First-principles data

* orthorhombic Li₂RhH₃ [Immm, #71]: DFT (PBEsol) formation energy -0.5 eV per atom
* Pb(IO3)2 [Pbcn]: r2SCAN+rVV10 formation energy -0.7 eV per atom; vs experiment: Pb(IO3)2 (phase not stated): formation enthalpy = -489 kJ/mol
* geversite (platinum diantimonide): DFT (r2SCAN) formation energy -0.5 eV per atom; vs experiment: formation enthalpy = -159.6 kJ/mol (powder, high-temperature direct synthesis calorimetry)
* trigonal AgMgInBr₆ [P312, #149]: optB86b-vdW formation energy -0.9 eV per atom
* tetragonal Cs₂Mg₄In₂P₃ [I4/mmm, #139]: r2SCAN+rVV10 formation energy -0.6 eV per atom
* tetragonal LiLu₂Al [P4/mmm, #123]: DFT (r2SCAN) formation energy -0.2 eV per atom
* orthorhombic K₂LaO(AsO₄) [Pna2₁, #33]: DFT (r2SCAN) formation energy -2.3 eV per atom
* chalcopyrite NaPN₂ [I4̄2d, #122]: PBE0 formation energy -0.7 eV per atom